Calculated properties

Compound; Symmetry; System; Functional; Remark; Result; expt.
CuTaN2; P4/mmm; -; DFT-r2SCAN; -; average volume per atom 10 Å³/atom; CuTaN2 (R-3m): volume = 12.38 Å³/atom (293 K, diffraction)
TeO2; C2; +3% biaxial strain in the (100) plane; DFT-PBEsol; doubtful: it relaxed to a cell whose proportions differ from the given one's by over 8%; "min. optical phonon freq. at Γ (imag. as negative) 89.94 cm-1; mean electronic dielectric constant ε_∞ 5.251; long-wavelength index of refraction (isotropic average) 2.292"; "unstrained TeO2 (alpha, tetragonal paratellurite, P41212): electronic permittivity = 5.38 (single crystal, along c, 300 K, FT-IR reflectance); unstrained TeO2 (phase not stated): refractive index = 2.26 (at 633 nm, circularly polarised light)"
Sn4S3SeTe4; P3m1, trigonal; -; r²SCAN+rVV10; -; average volume per atom 28 Å³/atom; -
VMoNbS6; Cm, monoclinic; -; r²SCAN+D3(BJ); -; calculated bandgap energy 0.0 eV; -